Relaxed structures from a DFT study of N on O's site in ZrSiO4 (I41/amd)

They can include metastable forms and reference structures, such as a clean host or a free molecule. Learned potentials proposed many of the starting structures, and made any amorphous part.

A periodic cell (NO167Si42Zr42, charge +2, atomic moments summing to 0.8 μB), relaxed in r2SCAN:
252
Lattice="-13.2452 0 5.988 -6.6226 -13.2452 0 3.3113 3.3113 14.9701" pbc="T T T"
O -4.538 -8.286 0.311
Si -3.315 -4.98 0.747
O -6.546 -10.362 1.131
N -7.277 -12.721 1.178
O -3.317 -6.199 1.818
O -3.315 -3.766 1.826
O -10.062 -12.857 1.967
Si -6.724 -11.424 2.324
Si -6.626 -4.949 2.255
Zr -3.347 -1.709 2.283
O -7.833 -8.296 2.667
O -5.405 -8.268 2.664
O -5.417 -1.673 2.684
O -1.237 -1.619 2.666
O -7.848 -4.956 3.32
O -5.406 -4.958 3.324
O -12.025 -11.551 3.353
O -7.896 -11.425 3.414
Si -6.616 -8.269 3.747
Zr -9.936 -4.963 3.745
Zr -9.975 -11.595 3.848
Zr -3.318 -4.988 3.751
Si -6.638 -1.65 3.754
O -9.966 -9.492 4.176
O -9.938 -7.055 4.162
O -3.316 -7.07 4.165
O -9.945 -2.867 4.167
O -3.311 -2.887 4.18
O -3.308 -0.447 4.226
O -13.25 -9.502 4.82
O -6.59 -9.495 4.816
O -13.249 -7.065 4.807
O -6.631 -7.051 4.815
O -6.641 -2.868 4.825
O -6.623 -0.425 4.82
O -0.036 -0.412 4.824
Si -9.948 -8.269 5.241
Zr -13.249 -4.991 5.223
Zr -6.63 -4.957 5.244
Si -9.942 -1.646 5.238
Zr -13.245 -11.586 5.261
Zr -6.633 -11.584 5.294
Si -3.314 -1.679 5.272
O -15.333 -11.582 5.647
O -17.762 -11.643 5.676
O -11.163 -11.587 5.71
O -8.727 -11.594 5.72
O -11.166 -4.964 5.663
O -8.724 -4.963 5.663
O -4.535 -4.973 5.667
O -2.093 -4.971 5.664
O -15.342 -8.29 6.311
O -11.163 -8.27 6.319
O -8.723 -8.282 6.304
O -4.535 -8.28 6.31
O -8.728 -1.65 6.317
O -4.539 -1.678 6.335
O -2.093 -1.682 6.339
O -11.171 -1.629 6.307
Si -16.522 -11.596 6.744
Zr -13.252 -8.284 6.739
Zr -6.632 -8.267 6.722
Si -9.944 -4.963 6.735
Si -3.313 -4.971 6.737
Zr -13.266 -1.741 6.713
Zr -6.629 -1.656 6.748
Si -9.945 -11.593 6.788
O -13.254 -10.373 7.171
O -6.625 -10.37 7.173
O -13.253 -6.194 7.154
O -6.631 -6.184 7.159
O -13.26 -3.762 7.165
O -6.631 -3.745 7.16
O -6.633 0.437 7.171
O 0.001 0.438 7.177
O -16.566 -10.374 7.801
O -9.948 -10.366 7.842
O -9.94 -6.18 7.811
O -3.309 -6.191 7.81
O -3.314 -3.756 7.816
O -9.957 -3.739 7.804
O -9.915 0.432 7.807
O -3.327 0.428 7.843
Si -13.252 -11.591 8.248
Zr -16.553 -8.278 8.23
Zr -9.952 -8.271 8.232
Zr -3.318 -8.277 8.221
Si -13.254 -4.989 8.239
Si -6.631 -4.964 8.231
Zr -9.934 -1.658 8.233
Zr -3.318 -1.662 8.253
Si -0.006 1.656 8.252
O -7.86 -8.278 8.631
O -5.409 -8.275 8.634
O -12.068 -1.558 8.614
O -14.472 -8.283 8.66
O -12.035 -8.277 8.661
O -7.853 -1.655 8.665
O -5.413 -1.655 8.669
O -1.22 -1.658 8.667
O -18.692 -11.666 9.245
O -14.478 -11.589 9.313
O -12.037 -11.59 9.323
O -14.473 -4.977 9.307
O -12.032 -4.971 9.305
O -7.85 -4.956 9.304
O -5.411 -4.964 9.305
O -1.226 1.651 9.319
O 1.216 1.654 9.321
Zr -16.556 -11.597 9.728
Si -13.254 -8.278 9.733
Si -6.637 -8.278 9.681
Zr -9.939 -4.963 9.729
Zr -3.311 -4.954 9.718
Si 0.002 -1.66 9.734
Si -13.256 -1.621 9.731
Si -6.632 -1.649 9.739
Zr -3.321 1.657 9.754
O -16.576 -9.508 10.148
O -9.962 -2.869 10.148
O -9.943 -9.491 10.168
O -9.942 -7.053 10.16
O -3.363 -7.048 10.159
O -3.315 -2.87 10.161
O -9.949 -0.435 10.153
O -3.315 -0.431 10.172
O -13.251 -9.495 10.809
O -6.64 -9.494 10.766
O -13.251 -7.058 10.805
O -6.645 -7.064 10.766
O -13.239 -2.86 10.779
O -6.632 -2.871 10.811
O -6.633 -0.434 10.814
O 0.005 -0.441 10.81
Si -16.565 -8.29 11.224
Si -9.968 -8.271 11.227
Si -3.352 -8.267 11.215
Zr -13.246 -4.964 11.226
Zr -6.621 -4.947 11.215
Si -9.946 -1.654 11.229
Si -3.316 -1.652 11.237
Zr 0.005 1.632 11.228
Zr -6.629 1.655 11.238
O -17.785 -11.586 11.639
O -15.348 -11.587 11.65
O -2.088 -4.954 11.643
O -4.532 -4.94 11.64
O -11.15 -4.969 11.653
O -8.706 -4.976 11.654
O -4.53 1.67 11.666
O -2.085 1.678 11.665
O 2.097 1.679 11.668
O -15.346 -8.289 12.297
O -11.164 -8.27 12.318
O -8.742 -8.272 12.313
O -11.164 -1.65 12.301
O -8.723 -1.661 12.298
O -4.536 -1.654 12.309
O -2.095 -1.652 12.307
O -4.534 -8.266 12.369
Zr -6.694 -8.293 12.582
Si -16.566 -11.588 12.723
Zr -13.261 -8.277 12.716
Si -9.928 -4.969 12.723
Si -3.311 -4.921 12.701
Zr -13.252 -1.659 12.734
Zr -6.629 -1.66 12.732
Zr -0.004 -1.662 12.729
Si -3.308 1.674 12.732
O -6.574 -10.355 13.14
O -13.244 -6.19 13.147
O -6.55 -6.237 13.147
O -6.623 -3.777 13.147
O -13.243 -3.749 13.141
O -0.014 0.442 13.146
O -13.251 -10.366 13.153
O -6.629 0.436 13.154
O -16.569 -10.37 13.8
O -9.917 -10.347 13.805
O -9.91 -6.197 13.793
O -3.315 -6.164 13.762
O -9.929 -3.754 13.801
O -3.31 -3.732 13.802
O -9.946 0.438 13.796
O -3.312 0.455 13.805
Zr -3.139 -8.186 14.093
Zr -9.951 -8.272 14.235
Si -13.24 -4.968 14.216
Si -6.605 -5.003 14.214
Zr -9.937 -1.654 14.218
Zr -3.316 -1.631 14.219
Si -6.626 1.657 14.223
Si -0.007 1.663 14.217
O -14.464 -8.276 14.648
O -7.497 -8.308 14.591
O -12.026 -1.659 14.648
O -7.845 -1.663 14.644
O -5.405 -1.659 14.647
O -1.223 -1.659 14.646
O -12.004 -8.279 14.651
O -4.954 -8.829 15.301
O -14.458 -4.968 15.293
O -12.016 -4.971 15.286
O -7.823 -5.005 15.292
O -5.384 -4.999 15.289
O 1.206 1.635 15.3
O -7.844 1.659 15.299
O -5.402 1.665 15.293
O -1.224 1.672 15.295
Si -13.239 -8.277 15.71
Zr -9.924 -4.953 15.713
Zr -3.301 -4.906 15.72
Si -6.626 -1.662 15.717
Zr -9.935 1.651 15.721
Zr -3.315 1.656 15.725
Si -6.562 -8.375 15.877
O -9.858 -9.48 16.135
O -9.865 -7.068 16.12
O -9.93 -2.873 16.143
O -3.314 -2.859 16.149
O -9.938 -0.431 16.145
O -3.313 -0.425 16.145
O -16.598 -9.493 16.153
O -13.235 -9.495 16.786
O -13.226 -7.059 16.783
O -6.538 -7.082 16.811
O -13.24 -2.877 16.795
O -6.618 -2.885 16.787
O -6.628 -0.441 16.791
Si -9.898 -8.267 17.217
Zr -13.238 -4.962 17.207
Zr -6.623 -4.962 17.22
Si -9.936 -1.652 17.214
Zr -6.624 1.648 17.213
O -11.147 -4.99 17.631
O -8.711 -4.976 17.635
O -8.712 1.675 17.644
O -4.536 1.678 17.64
O -15.329 -8.244 18.242
O -11.138 -8.277 18.262
O -11.155 -1.655 18.289
O -8.717 -1.653 18.288
Zr -13.183 -8.285 18.671
Si -9.932 -4.978 18.709
Si -9.924 1.683 18.722
O -13.261 -6.207 19.138
O -13.239 -3.759 19.13
O -6.622 2.888 19.134
O -9.942 0.45 19.787
O -9.886 2.909 19.808
Si -13.245 -4.976 20.203
O -12.028 -1.658 20.633

A periodic cell (NO167Si42Zr42, charge +4, atomic moments summing to 0.7 μB), relaxed in r2SCAN with forces of up to 0.12 eV/Å left:
252
Lattice="-13.2452 0 5.988 -6.6226 -13.2452 0 3.3113 3.3113 14.9701" pbc="T T T"
O -4.562 -8.217 0.378
Si -3.31 -4.934 0.736
O -6.444 -10.392 1.109
O -10.033 -12.803 1.821
O -3.314 -6.158 1.824
O -3.296 -3.733 1.826
N -7.407 -12.648 2.135
Si -5.328 -10.321 2.248
Si -6.614 -4.954 2.246
Zr -3.365 -1.657 2.244
O -7.825 -8.267 2.598
O -5.413 -8.714 2.749
O -5.416 -1.652 2.678
O -1.194 -1.558 2.673
O -7.81 -12.011 3.042
O -12.096 -11.581 3.335
O -7.832 -4.979 3.316
O -5.389 -4.949 3.309
O -5.334 -11.403 3.415
Zr -10.111 -11.584 3.73
Zr -9.931 -4.969 3.743
Si -6.738 -8.341 3.777
Zr -3.312 -4.928 3.762
Si -6.638 -1.652 3.75
O -9.924 -7.076 4.146
O -3.342 -7.084 4.135
O -9.907 -9.511 4.154
O -9.935 -2.88 4.179
O -3.289 -2.846 4.154
O -3.308 -0.415 4.15
O -6.801 -9.58 4.801
O -13.259 -9.521 4.821
O -13.254 -7.092 4.816
O -6.554 -7.098 4.758
O -6.626 -2.874 4.817
O -6.635 -0.429 4.822
O 0.053 -0.388 4.803
Si -9.915 -8.286 5.228
Zr -13.241 -5.015 5.216
Zr -6.624 -4.959 5.225
Si -9.928 -1.659 5.244
Si -3.295 -1.631 5.238
Zr -13.282 -11.6 5.272
Zr -6.539 -11.606 5.362
O -8.69 -11.612 5.549
O -4.53 -4.954 5.644
O -2.097 -4.962 5.645
O -17.867 -11.789 5.677
O -11.154 -11.585 5.657
O -15.387 -11.537 5.713
O -11.161 -4.985 5.665
O -8.715 -4.989 5.653
O -4.545 -8.364 6.258
O -15.361 -8.318 6.336
O -11.138 -8.3 6.293
O -8.694 -8.258 6.297
O -8.717 -1.652 6.329
O -11.155 -1.641 6.322
O -4.52 -1.64 6.299
O -2.066 -1.635 6.295
Si -16.626 -11.72 6.701
Si -9.881 -11.594 6.687
Zr -13.2 -8.302 6.714
Si -9.934 -4.99 6.728
Si -3.314 -4.963 6.724
Zr -13.231 -1.824 6.749
Zr -6.608 -1.665 6.739
Zr -6.619 -8.273 6.761
O -6.62 -6.194 7.129
O -6.633 -3.754 7.142
O -13.244 -10.376 7.164
O -6.581 -10.389 7.18
O -13.252 -6.224 7.153
O -13.255 -3.794 7.174
O -6.637 0.438 7.162
O 0.033 0.435 7.186
O -16.978 -10.382 7.707
O -9.869 -10.375 7.761
O -9.935 -6.206 7.803
O -3.326 -6.193 7.777
O -9.943 -3.763 7.796
O -3.308 -3.74 7.791
O -3.26 0.441 7.769
O -9.912 0.445 7.881
Si -13.222 -11.593 8.238
Zr -9.913 -8.29 8.226
Zr -3.304 -8.279 8.215
Zr -16.412 -8.145 8.23
Si -13.247 -5.029 8.245
Si -6.631 -4.975 8.213
Zr -9.899 -1.708 8.238
Zr -3.301 -1.645 8.226
Si 0.039 1.647 8.277
O -12.006 -8.301 8.643
O -7.826 -8.292 8.646
O -5.397 -8.281 8.642
O -12.03 -1.619 8.62
O -5.398 -1.643 8.646
O -14.426 -8.287 8.651
O -7.836 -1.655 8.663
O -1.208 -1.657 8.66
O -14.463 -11.552 9.292
O -12.003 -11.597 9.3
O -14.474 -4.997 9.3
O -12.026 -4.992 9.302
O -7.85 -4.978 9.286
O -5.412 -4.97 9.279
O 1.253 1.649 9.344
O -1.191 1.653 9.322
Si -13.199 -8.295 9.739
Si -6.611 -8.284 9.727
Zr -9.932 -5.001 9.727
Zr -3.325 -4.947 9.693
Si 0.006 -1.657 9.744
Si -13.201 -1.631 9.749
Si -6.608 -1.649 9.731
Zr -3.276 1.655 9.709
Zr -16.437 -11.699 9.88
O -16.477 -9.526 10.092
O -9.928 -9.51 10.138
O -9.935 -7.078 10.148
O -3.325 -7.038 10.13
O -9.946 -2.902 10.146
O -3.314 -2.859 10.142
O -3.301 -0.421 10.137
O -9.936 -0.481 10.192
O -13.229 -9.515 10.803
O -6.611 -9.498 10.807
O -13.234 -7.067 10.793
O -6.626 -7.063 10.793
O -13.238 -2.863 10.784
O -6.614 -2.869 10.798
O -6.625 -0.423 10.797
O 0.015 -0.438 10.819
Si -16.55 -8.321 11.199
Si -9.941 -8.297 11.22
Si -3.332 -8.254 11.189
Zr -13.239 -4.978 11.227
Zr -6.64 -4.963 11.199
Si -3.309 -1.638 11.215
Si -9.933 -1.716 11.255
Zr -6.55 1.65 11.254
Zr 0.021 1.652 11.257
O -11.159 -4.976 11.646
O -8.723 -4.979 11.643
O -4.553 -4.939 11.613
O -2.104 -4.933 11.63
O -17.713 -11.616 11.715
O -15.292 -11.633 11.697
O -4.499 1.668 11.651
O -2.064 1.668 11.655
O 2.108 1.713 11.719
O -15.341 -8.287 12.278
O -11.157 -8.295 12.297
O -8.721 -8.292 12.293
O -4.539 -8.254 12.29
O -11.156 -1.683 12.316
O -8.711 -1.687 12.313
O -4.528 -1.626 12.291
O -2.092 -1.638 12.296
Zr -13.243 -8.284 12.726
Zr -6.66 -8.279 12.702
Si -9.941 -4.976 12.72
Si -3.337 -4.912 12.666
Zr -6.619 -1.66 12.725
Zr 0.001 -1.658 12.725
Si -3.281 1.679 12.723
Zr -13.235 -1.682 12.756
Si -9.874 1.632 12.798
O -13.254 -6.191 13.136
O -6.63 -6.2 13.134
O -13.251 -3.756 13.139
O -6.649 -3.753 13.137
O -13.239 -10.378 13.159
O -6.612 -10.355 13.177
O -6.597 0.432 13.163
O 0.024 0.438 13.168
O -16.511 -10.378 13.831
O -9.916 -10.358 13.807
O -9.942 -6.195 13.795
O -3.339 -6.13 13.753
O -9.939 -3.761 13.8
O -3.351 -3.711 13.767
O -9.899 0.414 13.849
O -3.3 0.459 13.796
Zr -3.339 -8.192 14.101
Zr -9.945 -8.275 14.219
Si -13.258 -4.977 14.215
Si -6.674 -4.977 14.194
Zr -9.922 -1.674 14.248
Zr -3.31 -1.595 14.198
Si -6.617 1.65 14.238
Si 0.014 1.66 14.237
O -14.47 -8.274 14.637
O -12.032 -8.276 14.647
O -7.825 -8.242 14.632
O -1.222 -1.644 14.647
O -5.34 -8.299 14.714
O -12.02 -1.664 14.659
O -7.831 -1.657 14.651
O -5.385 -1.669 14.653
O -14.477 -4.971 15.284
O -12.043 -4.972 15.293
O -7.863 -4.989 15.299
O -5.439 -4.983 15.259
O -7.831 1.646 15.323
O -1.213 1.646 15.304
O -5.397 1.657 15.307
O 1.23 1.667 15.33
Zr -3.413 -4.864 15.59
Si -13.255 -8.276 15.714
Si -6.626 -8.274 15.714
Zr -9.966 -4.972 15.711
Si -6.612 -1.655 15.72
Zr -3.32 1.666 15.719
Zr -9.911 1.655 15.775
O -16.563 -9.485 16.137
O -9.961 -7.06 16.149
O -3.314 -0.437 16.135
O -9.953 -9.497 16.153
O -9.932 -2.886 16.151
O -3.262 -2.893 16.168
O -9.925 -0.433 16.183
O -13.26 -9.492 16.796
O -13.261 -7.061 16.799
O -6.582 -7.077 16.82
O -13.248 -2.878 16.805
O -6.612 -2.885 16.785
O -6.618 -0.444 16.804
Si -10 -8.277 17.213
Zr -13.264 -4.963 17.21
Zr -6.669 -4.953 17.206
Si -9.931 -1.669 17.227
Zr -6.618 1.65 17.228
O -11.18 -4.993 17.648
O -8.729 -4.996 17.645
O -4.537 1.655 17.644
O -8.707 1.723 17.711
O -11.195 -8.278 18.311
O -15.37 -8.25 18.275
O -11.146 -1.678 18.306
O -8.712 -1.684 18.301
Zr -13.264 -8.29 18.681
Si -9.957 -4.996 18.707
Si -9.927 1.71 18.786
O -13.335 -6.214 19.184
O -13.254 -3.76 19.155
O -6.593 2.88 19.15
O -9.922 0.44 19.814
O -9.951 2.898 19.943
Si -13.289 -4.972 20.229
O -12.015 -1.657 20.643

A periodic cell (NO63Si16Zr16, charge +5), relaxed in HSE06 with forces of up to 0.49 eV/Å left:
96
Lattice="6.6226 -6.6226 5.988 6.6226 6.6226 5.988 -6.6226 -6.6226 5.988" pbc="T T T"
O 1.16 -1.569 2.607
O -1.239 -1.683 2.659
Si -0.007 -1.626 3.745
Zr 3.395 1.565 3.866
O 3.243 -2.891 4.138
O 3.275 -0.468 4.19
O 0.028 -2.839 4.82
O -0.036 -0.369 4.774
Zr 0.012 -4.947 5.237
Si 3.259 -1.701 5.24
O -4.568 -5.159 5.656
O 2.125 -5.005 5.679
O -2.109 -4.904 5.703
O 4.612 -4.83 5.652
O 2.152 1.622 5.717
O 4.569 1.595 5.698
O 2.075 -1.681 6.349
O 4.493 -1.732 6.291
Zr 6.533 -1.596 6.607
Si -3.348 -5.074 6.702
Si 3.363 -4.83 6.653
Zr 0.012 -1.654 6.747
Zr 6.614 4.776 6.748
Si 3.364 1.596 6.786
O -0.021 -6.161 7.118
O 6.818 -3.788 7.07
O 0.014 -3.725 7.16
O 6.671 0.385 7.186
O 6.618 2.798 7.157
O 3.726 -6.195 7.68
O -3.733 -3.754 7.718
O 3.359 0.395 7.85
O -3.273 -6.153 7.884
N 5.195 -6.021 7.947
O 3.288 -3.811 7.889
O 3.355 2.81 7.856
Zr 3.266 -8.439 8.226
Zr -3.32 -8.284 8.224
Si -0.034 -4.957 8.204
Si 7.905 -3.705 8.23
Zr 3.281 -1.65 8.261
Si 6.644 1.596 8.266
O -1.23 -8.253 8.62
O 1.212 -8.206 8.612
O 5.415 -1.664 8.588
O 7.819 -2.092 8.717
O -1.182 -1.608 8.683
O 1.224 -1.587 8.716
O 5.319 -5.378 8.897
O 1.184 -5.031 9.296
O -1.238 -4.906 9.294
O 5.432 1.635 9.345
O 7.87 1.649 9.317
O 7.876 -4.785 9.396
Si -0.012 -8.223 9.671
Zr 9.949 1.675 9.693
Zr 3.125 -4.914 9.837
Si 6.507 -1.716 9.762
Si 0.02 -1.594 9.803
Zr 3.345 1.617 9.752
O 3.3 -7.05 10.098
O 9.988 -2.895 10.094
O 9.943 -0.449 10.137
O 3.242 -9.503 10.177
O 3.306 -2.877 10.177
O 3.351 -0.452 10.157
O 0.015 -9.442 10.743
O -0.059 -7.028 10.776
O 0.029 -2.882 10.808
O 6.445 -2.943 10.802
O 6.679 -0.472 10.756
O -0.039 -0.418 10.964
Zr 0.043 -11.493 11.091
Si 3.275 -8.249 11.225
Zr -0.007 -4.97 11.231
Si 9.95 -1.697 11.206
Si 3.301 -1.647 11.249
Zr 6.729 -4.967 11.332
O 4.543 -4.974 11.549
O 2.092 -4.944 11.677
O 4.51 -8.285 12.315
O 2.073 -8.189 12.333
O 8.73 -1.697 12.291
O 11.156 -1.744 12.305
O 2.078 -1.647 12.318
O 4.515 -1.617 12.318
Si 3.374 -4.938 12.697
Zr 6.601 -1.636 12.713
O 6.649 -6.174 13.139
O 6.67 -3.743 13.143
O 3.358 -6.149 13.788
O 3.366 -3.738 13.777
Zr 3.454 -8.145 14.219
Si 6.651 -4.958 14.21
O 5.434 -4.965 15.278
O 7.864 -4.954 15.288

A periodic cell (NO63Si16Zr16, charge +4, net moment 1 μB), relaxed in HSE06 with forces of up to 0.21 eV/Å left:
96
Lattice="6.6226 -6.6226 5.988 6.6226 6.6226 5.988 -6.6226 -6.6226 5.988" pbc="T T T"
O 1.187 -1.628 2.615
O -1.214 -1.585 2.659
Si 0.015 -1.631 3.747
Zr 3.392 1.555 3.882
O 3.289 -2.893 4.135
O 3.263 -0.474 4.19
O 0.004 -2.852 4.808
O 0.032 -0.395 4.802
Zr 0.023 -4.947 5.231
Si 3.268 -1.708 5.239
O 2.122 -4.938 5.634
O -4.588 -5.154 5.656
O 4.589 -4.995 5.708
O -2.121 -4.922 5.691
O 2.139 1.635 5.724
O 4.564 1.602 5.702
O 2.08 -1.701 6.343
O 4.503 -1.702 6.286
Zr 6.53 -1.582 6.599
Si -3.359 -5.083 6.692
Si 3.318 -4.985 6.731
Zr 0.023 -1.65 6.741
Zr 6.61 4.8 6.748
Si 3.355 1.631 6.796
O -0.019 -6.159 7.116
O 6.833 -3.758 7.078
O -0.011 -3.723 7.149
O 6.671 0.4 7.173
O 6.598 2.818 7.159
O -3.717 -3.748 7.706
O 3.212 -6.206 7.804
O 3.35 -3.795 7.848
O 3.342 0.414 7.85
O -3.301 -6.167 7.871
O 3.365 2.852 7.85
N 5.838 -5.988 8.116
Zr -3.315 -8.305 8.205
Zr 3.258 -8.307 8.226
Si -0.052 -4.952 8.197
Si 7.936 -3.679 8.225
Zr 3.292 -1.673 8.254
Si 6.633 1.606 8.257
O -1.24 -8.245 8.613
O 1.191 -8.243 8.613
O 5.432 -1.649 8.58
O 7.84 -2.079 8.727
O -1.175 -1.588 8.684
O 1.224 -1.605 8.704
O 5.446 -5.377 9.004
O 1.142 -4.968 9.31
O -1.261 -4.918 9.278
O 5.429 1.628 9.339
O 7.863 1.647 9.3
O 7.911 -4.749 9.399
Si -0.028 -8.235 9.67
Zr 3.129 -4.985 9.71
Zr 3.33 1.637 9.733
Zr 9.932 1.675 9.719
Si 6.516 -1.711 9.758
Si 0.028 -1.593 9.796
O 3.298 -7.066 10.143
O 3.308 -2.895 10.141
O 10.023 -2.894 10.096
O 3.344 -0.461 10.146
O 9.911 -0.453 10.128
O 3.255 -9.503 10.181
O -0.025 -9.447 10.751
O -0.05 -7.026 10.763
O -0.001 -2.868 10.818
O 6.44 -2.937 10.792
O 6.68 -0.472 10.759
O -0.014 -0.419 10.951
Zr 0.001 -11.504 11.107
Si 3.278 -8.273 11.242
Zr 0.004 -4.96 11.222
Si 3.299 -1.674 11.221
Si 9.942 -1.696 11.205
Zr 6.701 -4.965 11.329
O 4.543 -4.989 11.528
O 2.087 -4.963 11.639
O 4.518 -8.292 12.323
O 2.071 -8.207 12.343
O 2.076 -1.664 12.299
O 8.703 -1.742 12.257
O 11.143 -1.663 12.312
O 4.511 -1.633 12.298
Si 3.362 -4.944 12.661
Zr 6.606 -1.637 12.712
O 6.629 -6.171 13.148
O 6.634 -3.748 13.136
O 3.357 -6.15 13.773
O 3.352 -3.746 13.753
Zr 3.465 -8.132 14.22
Si 6.63 -4.953 14.215
O 5.415 -4.957 15.292
O 7.838 -4.945 15.293

A periodic cell (NO63Si16Zr16, charge +3, net moment 2 μB), relaxed in HSE06 with forces of up to 0.13 eV/Å left:
96
Lattice="6.6226 -6.6226 5.988 6.6226 6.6226 5.988 -6.6226 -6.6226 5.988" pbc="T T T"
O 1.166 -1.617 2.639
O -1.259 -1.797 2.704
Si -0.025 -1.664 3.754
Zr 3.411 1.567 3.885
O 3.27 -2.884 4.131
O 3.268 -0.467 4.191
O 0.029 -2.87 4.84
O 0.006 -0.435 4.82
Zr 0.019 -4.952 5.239
Si 3.263 -1.702 5.239
O 2.11 -4.947 5.637
O -4.604 -5.166 5.676
O 4.554 -4.967 5.663
O -2.128 -4.922 5.695
O 2.138 1.619 5.713
O 4.569 1.612 5.707
O 4.501 -1.697 6.282
O 2.083 -1.693 6.351
Zr 6.532 -1.558 6.594
Si -3.365 -5.08 6.696
Si 3.316 -4.99 6.725
Zr 0.025 -1.657 6.744
Si 3.348 1.624 6.792
Zr 6.567 4.879 6.806
O -0.012 -6.167 7.128
O 6.852 -3.668 7.053
O 0.004 -3.731 7.166
O 6.678 0.428 7.168
O 6.626 2.849 7.152
O -3.723 -3.739 7.701
O 3.2 -6.222 7.779
O 3.341 -3.792 7.829
O 3.339 0.406 7.849
O -3.278 -6.154 7.882
O 3.328 2.843 7.852
N 5.965 -5.972 7.958
Zr -3.336 -8.294 8.206
Zr 3.273 -8.312 8.236
Si -0.006 -4.96 8.216
Si 7.922 -3.672 8.227
Zr 3.293 -1.682 8.26
Si 6.63 1.641 8.25
O 1.185 -8.256 8.607
O -1.252 -8.246 8.612
O 5.434 -1.621 8.578
O -1.178 -1.583 8.688
O 1.222 -1.597 8.717
O 7.846 -2.072 8.754
O 5.455 -5.398 8.948
O 1.2 -4.969 9.312
O -1.222 -4.91 9.296
O 5.421 1.642 9.333
O 7.858 1.655 9.3
O 7.941 -4.736 9.403
Si -0.033 -8.23 9.665
Zr 3.256 -5.019 9.672
Zr 3.317 1.631 9.734
Zr 9.93 1.68 9.722
Si 6.509 -1.71 9.763
Si 0.021 -1.581 9.81
O 3.3 -7.096 10.138
O 3.315 -2.899 10.143
O 10.037 -2.887 10.098
O 9.903 -0.451 10.129
O 3.207 -9.532 10.209
O 3.332 -0.463 10.152
O -0.035 -9.441 10.743
O -0.048 -7.018 10.757
O 6.426 -2.943 10.785
O -0.008 -2.841 10.837
O 6.669 -0.472 10.764
O -0.037 -0.396 10.954
Zr -0.02 -11.5 11.15
Si 3.271 -8.288 11.248
Zr 0.046 -4.926 11.222
Si 3.284 -1.68 11.227
Si 9.93 -1.692 11.208
Zr 6.685 -4.998 11.26
O 4.563 -4.998 11.535
O 2.118 -4.972 11.624
O 8.687 -1.753 12.248
O 4.513 -8.314 12.328
O 11.124 -1.658 12.321
O 2.063 -1.648 12.311
O 4.499 -1.635 12.303
O 2.075 -8.179 12.355
Si 3.369 -4.944 12.659
Zr 6.598 -1.656 12.709
O 6.633 -6.178 13.138
O 6.632 -3.757 13.122
O 3.353 -3.742 13.749
O 3.369 -6.146 13.776
Zr 3.458 -8.132 14.222
Si 6.629 -4.958 14.209
O 5.412 -4.952 15.288
O 7.829 -4.955 15.303

A periodic cell (NO63Si16Zr16, charge +2, net moment 1 μB), relaxed in HSE06 with forces of up to 0.31 eV/Å left:
96
Lattice="6.6226 -6.6226 5.988 6.6226 6.6226 5.988 -6.6226 -6.6226 5.988" pbc="T T T"
O 1.182 -1.575 2.618
O -1.231 -1.628 2.656
Si -0.007 -1.623 3.733
Zr 3.292 1.64 3.723
O 3.358 -2.911 4.143
O 3.293 -0.464 4.148
O 0.031 -2.866 4.784
O -0.03 -0.421 4.828
Zr -0.004 -4.945 5.248
Si 3.319 -1.689 5.223
O -2.063 -4.961 5.648
O 2.447 -4.994 5.596
O 2.065 1.649 5.639
O 4.502 1.646 5.623
O -4.498 -5.018 5.65
O 4.989 -5.509 6.321
O 2.106 -1.683 6.306
O 4.542 -1.688 6.299
Si -3.27 -4.975 6.732
Zr 0.008 -1.639 6.733
Zr 6.635 -1.606 6.731
Si 3.29 1.639 6.706
Zr 6.6 4.899 6.704
Si 3.373 -5.062 6.887
O 0.058 -6.15 7.127
O 0.047 -3.746 7.117
O 6.71 -3.745 7.105
O 6.606 0.45 7.147
O 6.595 2.871 7.149
N 5.952 -6.084 7.16
O -3.3 -6.187 7.801
O -3.321 -3.766 7.804
O 3.385 -3.776 7.826
O 3.318 0.426 7.789
O 3.314 2.846 7.795
O 3.18 -6.229 7.946
Zr -3.313 -8.265 8.215
Si -0.001 -4.944 8.218
Zr 3.315 -1.663 8.222
Si 6.603 1.655 8.222
Zr 3.285 -8.329 8.252
Si 6.511 -4.783 8.311
O 1.204 -8.285 8.64
O -1.225 -8.228 8.628
O 5.421 -1.666 8.644
O 1.224 -1.631 8.643
O 7.846 -1.625 8.648
O -1.202 -1.636 8.657
O 7.783 -5.031 9.248
O -1.236 -4.958 9.273
O 1.185 -4.917 9.323
O 5.408 1.66 9.31
O 7.816 1.661 9.311
O 5.343 -4.791 9.398
Zr 9.864 1.637 9.586
Si -0.014 -8.236 9.702
Si 0.016 -1.613 9.731
Si 6.635 -1.632 9.729
Zr 3.361 1.634 9.68
Zr 3.25 -4.973 9.805
O 3.303 -9.528 10.149
O 3.269 -2.862 10.148
O 9.908 -2.877 10.131
O 3.325 -0.429 10.132
O 9.983 -0.433 10.133
O 3.316 -7.082 10.191
O -0.016 -9.473 10.765
O 0 -7.041 10.796
O -0.014 -2.843 10.804
O 6.653 -2.85 10.807
O 0.056 -0.393 10.822
O 6.631 -0.406 10.799
Zr 0.186 -11.488 11.084
Si 3.317 -8.31 11.238
Zr -0.044 -4.957 11.192
Si 9.927 -1.658 11.211
Si 3.297 -1.643 11.217
Zr 6.591 -4.951 11.259
O 2.046 -4.967 11.644
O 4.493 -4.975 11.661
O 2.091 -8.312 12.303
O 4.533 -8.326 12.315
O 11.137 -1.683 12.299
O 2.079 -1.62 12.297
O 4.517 -1.649 12.29
O 8.715 -1.645 12.294
Si 3.268 -4.973 12.701
Zr 6.623 -1.636 12.709
O 6.558 -3.735 13.143
O 6.576 -6.167 13.159
O 3.273 -6.189 13.776
O 3.259 -3.755 13.773
Zr 3.325 -8.307 14.217
Si 6.57 -4.945 14.213
O 7.841 -4.921 15.244
O 5.396 -4.943 15.368
